| Crystal | Space group | System | Theory | Result | experiment |
|---|---|---|---|---|---|
| Pb5C3Ge2 | R3m, no. 160 | pressure: 2.5 GPa | GGA-PBEsol | average volume per atom 21.8 Å3/atom | - |
| Pb2BiTaO6 | P4/mmm, no. 123 | - | SevenNet-0 (machine-learned potential) | average volume per atom 15.7 Å3/atom | - |
| altaite (lead monotelluride) | - | - | GGA-PBEsol | ρ 8.315 g/cc; mean nearest-neighbour distance 3.221 Å; lattice parameter a 6.443 Å; avg. NN distance at the Pb site (6 neighbors) 3.221 Å | density = 8.16 g/cm³ (altaite, 293 K), a = 6.454 Å (fcc, 298 K) |
| In2Ga2As3Sb | R3m | - | SevenNet-l3i5 (machine-learned potential) | isotropic shear modulus μ (Hill approximation) 19.89 GPa; Hill Young's modulus EH 52.25 GPa; C11 72.93 GPa; C12 31.49 GPa; C13 31.49 GPa; C33 87.14 GPa | - |
| Ni5Ge3 | C2/c, no. 15 | - | PW91 | average volume per atom 12.7 Å3/atom | - |
| CdHgSTe | Pmm2, no. 25 | - | r²SCAN | first-shell Cd bond distance (max.) 2.811 Å | - |
| zincblende nickelous oxide | - | - | AM05 | average volume per atom 10.7 Å3/atom | NiO (Fm-3m): volume = 9.08 Å³/atom (diffraction) |
| Cs2Pb2Br3Cl3 | R-3m, no. 166 | -1% biaxial strain parallel to (0001) | rev-vdW-DF2 | average volume per atom 39.7 Å3/atom | - |